At the r2SCAN+rVV10 level, CuPdF5 [C2/c, monoclinic] shows a magnetic moment at the Cu site of 0.88 μ_B and a magnetic moment at the Pd site of 0.48 μ_B.
At the DFT-r2SCAN level, Fe6Ge2Si [P-62m, hexagonal] shows a magnetic moment at the Ge site of -0.10 μ_B and a magnetic moment at the Si site of -0.11 μ_B.
At the DFT-r2SCAN level, MnS2 [Pnnm, orthorhombic] shows a magnetic moment at the Mn site of 3.49 μ_B and a magnetic moment at the S site of -0.28 μ_B. In experiments on MnS2 (pyrite, Pa-3), the ordered moment is 5 μB (for Mn).
At the DFT-r2SCAN level, orthorhombic CaVO3 [Pnma] shows a magnetic moment at the V site of 0.81 μ_B.
At the r2SCAN+U level, Ca2NiNbO6 [P21/m, monoclinic] shows a magnetic moment at the Ni site of 1.26 μ_B.
According to r2SCAN+rVV10, SrIn2NpCl8 [P2/m, monoclinic] has a magnetic moment at the In site of -0.15 μ_B and a magnetic moment at the Np site of 3.62 μ_B.
According to DFT-r2SCAN, Heusler Ni2MnSb [Fm-3m, cubic] has a magnetic moment at the Ni site of 0.20 μ_B and a magnetic moment at the Mn site of 3.86 μ_B.
According to DFT-r2SCAN, CeAgAu [P-6m2, hexagonal] has a magnetic moment at the Ce site of 1.14 μ_B.
According to r2SCAN+rVV10, Mn2TiTe6 [C2/m] has a magnetic moment at the Mn site of 3.59 μ_B and a magnetic moment at the Ti site of 0.19 μ_B.
According to r2SCAN+rVV10, Cr3TiTe8 [R-3m] has a magnetic moment at the Cr site of 2.94 μ_B and a magnetic moment at the Ti site of 0.04 μ_B.
According to r2SCAN+rVV10, CeSnOSe2 [P4/nmm] has a magnetic moment at the Ce site of 0.61 μ_B and a magnetic moment at the O site of -0.03 μ_B.
According to DFT-r2SCAN, B2 FeCo [Pm-3m] has a magnetic moment at the Fe site of 3.09 μ_B and a magnetic moment at the Co site of 1.96 μ_B. When FeCo (Pm-3m) is measured, the ordered moment is 2.9 μB (for Fe) and the ordered moment is 1.8 μB (for Co, ordered alloy, approximate, neutron diffraction and magnetization).
According to r2SCAN+rVV10, YFeB [P4/nmm, tetragonal] has a magnetic moment at the Fe site of 1.77 μ_B and a magnetic moment at the B site of -0.13 μ_B.
According to DFT-r2SCAN, Sr3CoIrO6 [R-3c, rhombohedral] has a magnetic moment at the Co site of 2.64 μ_B, a magnetic moment at the Ir site of 0.42 μ_B and a magnetic moment at the O site of 0.11 μ_B. In experiments on it, the ordered moment is 3.6 μB (for Co, 4 K, neutron powder diffraction) and the ordered moment is 0.6 μB (for Ir, 4 K, neutron powder diffraction).
According to r2SCAN+rVV10, TaSeS [R3m, rhombohedral] has a magnetic moment at the Ta site of 0.32 μ_B and a magnetic moment at the S site of 0.03 μ_B.
At the DFT-r2SCAN level, Ag2NiRhF8 [P2/m, monoclinic] shows a magnetic moment at the Ag site of -0.20 μ_B, a magnetic moment at the Ni site of 1.55 μ_B and a magnetic moment at the Rh site of -0.13 μ_B.